Calculated properties

Al₃BP₃Sb (P3m1), at 6 GPa by HSE06 hybrid DFT → calculated VBM–CBM gap 0.00 eV
CdZn₃O₄ (P4̄m2) by MACE-MPA-0+D3(BJ) (machine-learned potential) → min. optical phonon freq. at Γ (imag. as negative) 63.77 cm^-1
PdAuAg (I4mm) by r2SCAN meta-GGA → density of states N(E) averaged over approximately EF ± 0.2 eV 0.366 states/eV per atom, average Fermi velocity 8.471 10⁵ m/s, polarization-averaged intraband plasma energy 7.093 eV, basal-plane Drude plasma energy ħω_p 7.304 eV, ħω_p,c 6.654 eV, direction-averaged ρλ 9.720 10⁻¹⁶ Ω m²
Ba2SrH3O3Br3 (R3), -1% uniaxial strain along [11-20] by r2SCAN meta-GGA → εs 8.8
In₄AlPAs₄ (R3m), -2% uniaxial strain along [11-20] by HSE06 hybrid DFT → min. optical phonon freq. at Γ (imag. as negative) 35.47 cm^-1
K₂AgAuH₆ (I4/mmm) by DFT (PBEsol) → hole effective mass mh* harmonically averaged over directions 0.212 mₑ, polycrystalline shear modulus in the Voigt-Reuss-Hill approximation 16.09 GPa, modulus of elasticity (Hill average) 38.58 GPa, elastic stiffness constant C11 42.19 GPa, elastic stiffness constant C12 8.92 GPa, elastic stiffness constant C13 12.88 GPa
PdSb2 (Pnnm), +1.2% uniaxial strain along [010] by optB86b-vdW → calculated VBM–CBM gap 0.00 eV [expt.: unstrained PdSb2 (Pa-3): band gap = 0 eV (a metal, no gap)]
Nb5Ge (Cmmm) by HSE06 hybrid DFT → calculated VBM–CBM gap 0.00 eV
Ca₃SeC₃ (P6̄m2), -0.75% uniaxial strain along [0001] by HSE06 hybrid DFT → min. optical phonon freq. at Γ (imag. as negative) 89.01 cm^-1
TlSbF4 (C2) by HISS (remark: without LO-TO splitting) → highest Γ-point phonon frequency 549 cm^-1
ScGaAl₂N₄ (Pm) by DFT-LDA → hole effective mass mh* harmonically averaged over directions 2.634 mₑ
BC8 silicon, at 6 GPa by modified Tersoff (force field) → mean atomic volume 17.2 Å³ per atom [expt.: Si (Ia-3) at ambient pressure: volume = 18.26 Å³/atom (diffraction)]